[r²SCAN] MoRb2H4Br2 in I4/mmm, No. 139: magnetic moment per atom = 0.2 μB/atom
[r²SCAN+SOC] B1 CdSe: cell volume per atom = 23 Å³ per atom [experiment: CdSe (P63mc): volume = 28.05 Å³/atom (diffraction)]
[r²SCAN+D3(BJ)] Al2Sn2Si2O11 in P-1: mean high-frequency relative permittivity = 2.759, direction-averaged n(0) = 1.661
[TM] FeTa5 in P4/mmm, No. 123: calculated energy band gap = 0.0 eV
[PBEsol] Ga2SrO4 in Pnma, No. 62: cell volume per atom = 11 Å³ per atom [experiment: Ga2SrO4 (P21/c): volume = 14.42 Å³/atom (diffraction)]
[r²SCAN] Cu4CdCaO6 in Pmm2, No. 25, +1.5% biaxial strain in the (100) plane (remark: doubtful: two programs disagree under PBEsol): minimum distance from Cu to its nearest neighbors = 1.869 angstrom
[evGW@r²SCAN] S in C2221, No. 20: calculated energy band gap = 3.6 eV [experiment: S (Fddd): band gap = 2.5 eV]
[PET-MAD-S 1.6 (machine-learned potential)] AgMgTi4Zr6 in I4/mmm, No. 139 (remark: doubtful: it relaxed to a cell whose proportions differ from the given one's by over 8%): frequency of the lowest Γ-point optical mode (negative values denote imaginary frequencies) = 71.55 cm-1
[vdW-DF-cx] ordered ScSe0.5S0.5 in R-3m, No. 166: density of states within about 0.2 eV of the Fermi energy = 0.516 states/eV per atom, average v_F = 3.991 10⁵ m/s
[r²SCAN] PbSe2 in Pa-3, No. 205: a-axis length = 7.228 angstrom, ρ_calc = 6.424 g/cc, average nearest-neighbour interatomic distance = 2.608 angstrom
[HSE06] GaInCu2S4 in I-4, No. 82, +3.6% shear strain between [001] and [110]: calculated energy band gap = 1.7 eV
[r²SCAN] MgCd2Zn2Se5 in Imm2: average electron effective mass = 0.13 mₑ
[PBEsol+D3] Mg2TeS in Pm (remark: doubtful: it includes the strain energy of another functional's geometry): heat of formation = -1.1 eV atom⁻¹
[LDA] CoGe2 in Fm-3m, No. 225: density of states within about 0.4 eV of the Fermi energy = 0.502 states/eV per atom, largest normal-mode wavenumber at the simulation cell's Brillouin-zone center = 247.9 cm-1
[BLYP] ScPdAg in Fmm2: calculated energy band gap = 0.0 eV
[PBEsol+D3(BJ)] C2ClNO in P-1, No. 2, at 1.5 GPa: calculated energy band gap = 2.8 eV
[r²SCAN] MoYGe in P4/nmm, No. 129: frequency of the lowest Γ-point optical mode (negative values denote imaginary frequencies) = 100.5 cm-1
[PBEsol+SOC] Fe2Pb2OS2F2 in I4/mmm, No. 139, at 6 GPa: density of states within about 0.2 eV of the Fermi energy = 0.501 states/eV per atom, maximum local spin moment = 3.156 μ_B, highest atom-resolved orbital moment m_L in absolute value = 0.046 μ_B
[BEEF-vdW] Sn2Hf in I4/mmm, No. 139, on the lattice of NbSn2: density of states within about 0.2 eV of the Fermi energy = 0.819 states/eV per atom, average v_F = 5.200 10⁵ m/s, free-carrier plasma energy averaged over all directions = 6.037 eV, free-carrier plasma energy in the ab plane = 6.087 eV, Drude ħω_p (c-axis component) = 5.938 eV, directionally averaged resistivity–mean free path product = 9.033 10⁻¹⁶ Ω m²
[PBEsol] Sc2InYN4 in C2/m: transverse sound velocity v_t of the polycrystalline aggregate = 4.558 km s⁻¹, θ_D from elastic constants = 651.2 K
[r²SCAN] CaGeP2 in I-42d, No. 122: calculated minimum direct energy gap = 1.915 eV
[PBEsol] Al3LiAs2Se2 in P-4m2, No. 115: average electron effective mass = 0.36 mₑ
[PBEsol+DMFT] GaCo2Ta in I4/mmm, No. 139: largest paramagnetic-state d-shell local moment at long times = 0.486 μ_B, largest instantaneous d-shell moment m_inst = 1.462 μ_B, quasiparticle mass renormalization = 1.860
[PET-MAD-S 1.6 (machine-learned potential)] PtIrScZn in F-43m, No. 216: heat of formation = -0.9 eV atom⁻¹
[RPA@r²SCAN] InGa5N6 in P3m1, No. 156: heat of formation = -0.5 eV atom⁻¹
[r²SCAN+SOC] BaCaCu2AsP in C2/m: density of states within about 0.4 eV of the Fermi energy = 0.146 states/eV per atom
[PET-OMAD-S (machine-learned potential)] VRbCl6 in R-3, No. 148: cell volume per atom = 25 Å³ per atom
[PBEsol+D3(BJ)] CsHI2 in I4/mcm, No. 140: average electron effective mass = 0.68 mₑ
[PET-OMAD-S (machine-learned potential)] NbTa3AsN3 in Cm, No. 8: frequency of the lowest Γ-point optical mode (negative values denote imaginary frequencies) = 112.1 cm-1
[PBEsol] Cd2AsI in I-42d: single-crystal elastic constant C44 = 14.12 GPa, isotropic Poisson ratio (VRH) = 0.360, aggregate compressional wave velocity V_P = 2.962 km s⁻¹, transverse sound velocity v_t of the polycrystalline aggregate = 1.384 km s⁻¹, θ_D from elastic constants = 144.7 K
[PET-OMat-S (machine-learned potential)] InB4N5 in Imm2, at 1.5 GPa: average κ_L at room temperature = 49.73 W/m·K, isotopically pure lattice thermal conductivity κ_pure at room temperature, averaged over x, y and z = 52.71 W/m·K
[PBEsol] YGe2TaO8 in I-4m2, No. 119: m_h* (harmonic average over directions) = 2.587 mₑ, polycrystalline shear modulus in the Voigt-Reuss-Hill approximation = 83.81 GPa, Hill-averaged Young's modulus = 220.5 GPa, single-crystal elastic constant C11 = 354.2 GPa, single-crystal elastic constant C12 = 68.67 GPa